Computed values

Crystal	Symmetry	Method	Formation energy per atom [eV/atom]	lab value
rock-salt vanadium nitride	#225	r2SCAN+rVV10	-1.29	formation enthalpy -217.1 kJ/mol (combustion calorimetry)
wurtzite AlAs	P63mc	HSE06+D3	-0.54	AlAs (F-43m): formation enthalpy -27 kcal/mol
Pd$_5$SbP	#123	BEEF-vdW	-0.42	-
Ga$_2$ZnRuNi$_2$	#51	r2SCAN	-0.34	-